formula & space group & functional & remark & formation energy [eV per atom] & experimental value \\
\hline
WReSSe3 & Pmn21 & LDA & doubtful: it includes the strain energy of another functional's geometry & -0.45 & - \\
cation-ordered rock-salt lithium orthoniobate & - & HSE & - & -2.50 & - \\
CaLa2CBi & P4/mmm & r²SCAN & - & -0.66 & - \\
Ir$_5$Ta$_4$Zn & P4/mmm, no. 123 & optPBE-vdW & doubtful: it includes the strain energy of another functional's geometry & -0.53 & - \\
Ge$_6$Ni$_6$Ti & P6/mmm, no. 191 & GGA-PBEsol & - & -0.41 & - \\
NbMoSi & P-62m & r2SCAN+SOC & - & -0.59 & - \\
Sr2InSn & P21/m & r²SCAN & - & -0.71 & - \\
SnSi3 & Cm & GGA-PBEsol & - & 0.18 & - \\
Al$_6$Co$_2$Pt$_2$RhRu & I4mm, no. 107 & LAK & doubtful: it includes the strain energy of another functional's geometry & -0.81 & - \\
ordered Hf$_{0.5}$Ti$_{0.5}$Te & P$\bar{6}$2m, no. 189 & GGA-PBEsol & - & -0.72 & - \\
Co$_8$Ir$_4$NiPt & C2, no. 5 & vdW-DF2 & doubtful: it includes the strain energy of another functional's geometry & 0.06 & - \\
AgBaNaSe$_4$Sn & I$\bar{4}$, no. 82 & GGA-PBEsol & - & -0.91 & - \\
Al$_8$Cr & I4/mmm, no. 139 & PET-OMat-S (machine-learned potential) & - & -0.01 & - \\
Cu$_6$LaSi$_2$ & P4/mmm, no. 123 & r²SCAN & - & -0.30 & - \\
SeV$_3$ & Pm$\bar{3}$n, no. 223 & AM05 & - & -0.34 & - \\
IrB2 & Pmmn & GGA-PBEsol & - & -0.12 & - \\
Se$_8$Sn$_3$Zr & P2/m, no. 10 & r2SCAN+D3(BJ) & - & -0.67 & - \\
Al$_2$AsGaIn$_3$Sb$_5$ & P1, no. 1 & GGA-PBEsol & - & -0.12 & - \\
AsCaGa$_2$O$_7$P & R3, no. 146 & r2SCAN+rVV10 & doubtful: it includes the strain energy of another functional's geometry & -2.14 & - \\
As$_4$In$_7$Sb$_3$ & R3, no. 146 & optPBE-vdW & - & -0.16 & - \\
ordered SrYAuSe$_{1.5}$S$_{1.5}$ & Pm, no. 6 & PET-OMAD-S (machine-learned potential) & - & -1.52 & - \\
ordered CdS$_{0.8}$Se$_{0.2}$ & I$\bar{4}$, no. 82 & BEEF-vdW & doubtful: it includes the strain energy of another functional's geometry & -0.66 & - \\
ordered In$_{0.5}$Ga$_{0.5}$As$_{0.625}$Sb$_{0.375}$ & Amm2, no. 38 & MACE-MPA-0 (machine-learned potential) & - & -0.21 & - \\
HgP$_2$ & Cm, no. 8 & PET-OMat-S (machine-learned potential) & - & 0.01 & - \\
fischesserite (Ag$_3$AuSe$_2$) & - & HSE & doubtful: it includes the strain energy of another functional's geometry & -0.17 & formation enthalpy -77 kJ/mol (at 298 K, by galvanic cell measurements) \\
Fe$_3$Ni$_5$Pt$_2$ & P2/m, no. 10 & GGA-PBEsol & - & -0.06 & - \\
Ni2CuAl & I4/mmm & HSE & doubtful: it includes the strain energy of another functional's geometry & -0.39 & Ni2CuAl (alloy, Pm-3m): formation enthalpy -155.6 kJ/mol (high-temperature direct reaction calorimetry) \\
LuLi3Ag2 & C2/m & AM05 & doubtful: it includes the strain energy of another functional's geometry & -0.05 & - \\
Cu$_2$LaP$_2$ & P4/nmm, no. 129 & GGA-PBEsol & - & -0.79 & - \\
Mo$_4$Pt$_4$Ru$_4$TaW$_3$ & Immm, no. 71 & HSE & - & -0.27 & - \\
NbMo3Co3 & P-6m2 & PET-OMat-S (machine-learned potential) & - & -0.06 & - \\
GePtZr & P6$_3$mc, no. 186 & GGA-PBEsol & - & -1.00 & - \\